Calculated properties

Within r2SCAN, the hexagonal zirconium rhodium germanide ZrRh3Ge2 (10-10) surface (#194) (7.3 Å film) is found to have a vacuum work function of 4.7 eV.
the trigonal scandium hafnium nitride ScHfN (11-20) surface (#156) (4.8 Å film) was studied in optB88-vdW, where its DOS within ~0.2 eV of E_F equals 1.173 states/eV per atom.
Within r2SCAN+D3(BJ)+SOC, the trigonal zirconium niobium gallium carbide Zr3NbGa2C2 (11-20) surface (#156) (6.5 Å film) (remark: doubtful: it includes the strain energy of another functional's geometry) is found to have a surface energy per unit area of 2.3 J/m².
Neutral interstitial O in hexagonal Hf4GePN2 (#187) (32-atom cell, from the pure elements) was studied in WC (remark: doubtful: it includes the strain energy of another functional's geometry), where its ΔE_f equals -2.4 eV.
Within HSE06, a neutral Ti vacancy (4-fold site) in Ti5Ni4P4 (P-1) (26-atom cell, from the pure elements) (remark: doubtful: it includes the strain energy of another functional's geometry) is found to have a ΔE_f of 3.5 eV.
Within PBEsol+DMFT, a Ti atom occupying a Mn lattice site (site 2 of 3) in rhombohedral vanadium manganese selenide VMn3Se6 (#146) (1 in 9) (remark: not the ground state) is found to have a maximum long-time d-shell magnetic moment in the paramagnetic phase of 3.390 Bohr magnetons and a maximum short-time (τ = 0) d-shell moment of 3.608 Bohr magnetons.
Within MACE-MPA-0 (machine-learned potential), Au3Cu2 (I4/mmm) is found to have a volume per atom of 16 Å3/atom.
Within r2SCAN, the tetragonal lanthanum nickel ruthenium germanide LaNiRuGe2 (1 0 0) surface (#119) (10.2 Å film) is found to have an average nearest-neighbor distance ⟨d_NN⟩ of 2.478 angstrom, a height difference between the highest and lowest nuclei in the film of 8.629 angstrom and a minimum nearest-neighbour distance of 2.274 angstrom.
the tetragonal intermetallic CdSnBi2 (1 1 0) surface (#122) (9.5 Å film) was studied in r2SCAN+SOC, where its vacuum work function equals 4.1 eV.
Within PBEsol, monoclinic niobium tungsten cobalt germanide NbW3Co4Ge4 (#6) is found to have an E_f of -0.2 eV/atom.
tetragonal BaFe2As2 (I4/mmm) was studied in WC, where its DOS within ~0.4 eV of E_F equals 0.846 states/eV per atom.
Within rev-vdW-DF2, rhombohedral Bi2Te3 (R-3m) is found to have a volume per atom of 35 Å3/atom. As measured, it has a volume of 33.95 Å³/atom (diffraction).